DFT results

In7P2As5 in R3m | PBE | a: 4.330 Å | lattice parameter c: 74.23 Å | crystal density: 5.126 g cm⁻³ | avg. NN distance rNN: 2.636 Å
ilmenite NaBiO3 in R-3, at 3 GPa | PBE | a: 5.622 Å | lattice parameter c: 15.75 Å | crystal density: 6.470 g cm⁻³ | avg. NN distance rNN: 2.158 Å | shortest Bi nearest-neighbour distance: 2.114 Å | distance from Bi to its farthest first-shell neighbor: 2.172 Å [experiment: NaBiO3 (R-3) at ambient pressure: a = 5.567, c = 15.989 Å (neutron powder diffraction), density = 6.5 g/cm³ (given as relative density)]
InCu7O4 in P2/m, +1% uniaxial strain along [001] | PBEsol | a: 4.259 Å | lattice constant b: 5.743 Å | lattice parameter c: 6.899 Å | crystal density: 6.249 g cm⁻³ | avg. NN distance rNN: 1.891 Å | shortest Cu nearest-neighbour distance: 1.830 Å
AlBN2 in P3m1, +1% biaxial strain in the (0001) plane | PBEsol | a: 2.880 Å | lattice parameter c: 4.648 Å | crystal density: 3.273 g cm⁻³ | avg. NN distance rNN: 1.647 Å | shortest Al nearest-neighbour distance: 1.809 Å | distance from Al to its farthest first-shell neighbor: 1.892 Å